Calculated properties

Formula; Space group; Case; Functional; Result; measured
PoBiBr; P3m1, no. 156; ε_[11-20] = +3%, uniaxial; MS1; "strong optical absorption onset E_onset at 10 μm⁻¹ 1.639 eV; reflectance at 589 nm 44.84 %; refractive index n (λ = 589 nm) 4.678; k at 589 nm 1.296; refractive index n (λ = 193 nm) 0.690; k at 193 nm 1.188"; -
OsGa2; Fddd; -; PBEsol; K_0 204 GPa; -
CsHgCoH6; P312, no. 149; P = 3 GPa; HSE06; theoretical band gap 2.90 eV; -
α-PbO2-type SnO2; Pbcn; +2.4% uniaxial strain along [001]; PBEsol; volume 12.1 Å^3/atom; unstrained SnO2 (P42/mnm): volume = 11.91 Å³/atom (diffraction)
In4Al2PAs5; P3m1, no. 156; -; GAM; formation energy from the elements 0.01 eV per atom; -
AuAg; P21/m; -; PET-MAD-S 1.6 (machine-learned potential); volume 17.7 Å^3/atom; -
HfSnS2Te2; P-3m1; -2% biaxial strain in the (0001) plane; r2SCAN+D3(BJ); "unit cell dimension a 3.722 angstrom; lattice constant c 12.82 angstrom; density 6.655 g cm⁻³; nearest-neighbor distance averaged over all atoms 2.713 angstrom; shortest Te–X distance (X in the first shell) 2.836 angstrom; d_max from Te to its first coordination shell 2.836 angstrom"; -
Pd6InSb; P4/mmm, no. 123; -; PET-OMAD-S (machine-learned potential); lowest optical phonon frequency at Γ (imaginary shown as negative) 68.44 cm⁻¹; -